Computed values

DFT-PBEsol predicts that Mg2TlAlBr8 in Cmmm has a mean atomic volume of 28.9 Å3/atom.
revPBE gives hexagonal diamond elemental tin a mean atomic volume of 37.5 Å3/atom. Experiment gives Sn (I41/amd) a volume of 27.05 Å³/atom (diffraction).
DFT-PBEsol gives Y2GaAlP4 in Cm a mean atomic volume of 25.2 Å3/atom.
rev-vdW-DF2 predicts that rhombohedral cesium bismuth fluoride (CsBiF$_4$) in R-3m has a mean atomic volume of 20.4 Å3/atom.
DFT-PBEsol gives hexagonal Cu-Co compound CuCo$_3$ in P-6m2 (external pressure of 20 GPa) a mean atomic volume of 9.8 Å3/atom.
DFT-PBEsol predicts that rhombohedral Ge$_2$SiC$_2$ in R3m has a mean atomic volume of 13.1 Å3/atom.
PBE+D3 gives perovskite potassium magnesium hydride ((001)-plane biaxial strain: -0.75%) a mean atomic volume of 12.8 Å3/atom. Measurements on unstrained KMgH3 (Pm-3m) find a volume of 13.04 Å³/atom (diffraction).
DFT-PBEsol predicts that hexagonal Zr-Nb compound Zr$_9$Nb in P-6m2 (external pressure of 10 GPa) has a mean atomic volume of 20.1 Å3/atom.